{"formula": "ordered HoTe0.2S0.8", "sg": "No. 166", "xc": "r2SCAN+rVV10", "mean atomic volume [Å³/atom]": 22}
{"formula": "MgCsP", "sg": "No. 129", "xc": "HSEsol", "mean atomic volume [Å³/atom]": 28}
{"formula": "CuSmLaBaO5", "sg": "No. 65", "xc": "r2SCAN+rVV10", "mean atomic volume [Å³/atom]": 15}
{"formula": "MgAg5Au4", "sg": "P-1", "xc": "DFT-r2SCAN", "mean atomic volume [Å³/atom]": 17}
{"formula": "Ag3Se4Cl", "sg": "No. 5", "xc": "HSEsol", "mean atomic volume [Å³/atom]": 25}
{"formula": "V3TiO9", "sg": "No. 9", "xc": "r2SCAN+U", "mean atomic volume [Å³/atom]": 15}
{"formula": "K2Cr4O13", "sg": "Pc", "xc": "DFT-r2SCAN", "mean atomic volume [Å³/atom]": 16, "measured": "volume = 15.71 Å³/atom (173 K, diffraction)"}
{"formula": "Ta2NiAs", "sg": "P21/m", "xc": "DFT-r2SCAN", "mean atomic volume [Å³/atom]": 15}
{"formula": "ordered CuGa0.5Al0.5S2", "sg": "No. 82", "xc": "DFT-r2SCAN", "mean atomic volume [Å³/atom]": 18}
{"formula": "Ba2Ta2O7", "sg": "Cmcm", "xc": "r2SCAN+rVV10", "mean atomic volume [Å³/atom]": 15}
{"formula": "CoPrSb2", "sg": "No. 129", "xc": "DFT-r2SCAN", "mean atomic volume [Å³/atom]": 24}
{"formula": "half-Heusler zirconium nickel tin", "sg": "No. 216", "xc": "DFT-r2SCAN", "mean atomic volume [Å³/atom]": 19, "measured": "volume = 18.91 Å³/atom (diffraction)"}
{"formula": "ordered Ba0.5Ca0.5ZrO3", "sg": "No. 44", "xc": "DFT-r2SCAN", "mean atomic volume [Å³/atom]": 14}
{"formula": "rock-salt BaO", "sg": "Fm-3m", "xc": "r2SCAN+rVV10", "mean atomic volume [Å³/atom]": 21}
{"formula": "wadeite-type HfK2Si3O9", "xc": "DFT-HSE06", "mean atomic volume [Å³/atom]": 14}
{"formula": "La2IrCu3", "sg": "Fmmm", "xc": "DFT-r2SCAN", "mean atomic volume [Å³/atom]": 21}
{"formula": "GaMnCuS3", "sg": "No. 8", "xc": "DFT-r2SCAN", "mean atomic volume [Å³/atom]": 20}
{"formula": "AgDyTe2", "sg": "No. 113", "xc": "DFT-r2SCAN", "mean atomic volume [Å³/atom]": 30}
{"formula": "Ba2InTaO6", "sg": "Fm-3m", "xc": "DFT-r2SCAN", "mean atomic volume [Å³/atom]": 14}
{"formula": "HgLa3O2", "sg": "No. 71", "xc": "DFT-r2SCAN", "mean atomic volume [Å³/atom]": 23}
{"formula": "ZrCa4N4", "sg": "No. 2", "xc": "r2SCAN+rVV10", "mean atomic volume [Å³/atom]": 17}
{"formula": "Cd3Te2S", "sg": "No. 156", "xc": "r2SCAN+rVV10", "mean atomic volume [Å³/atom]": 31}
{"formula": "GaIrCa", "sg": "No. 62", "xc": "DFT-r2SCAN", "mean atomic volume [Å³/atom]": 19}
{"formula": "Pt3TiSc2", "sg": "No. 123", "xc": "DFT-r2SCAN", "mean atomic volume [Å³/atom]": 17}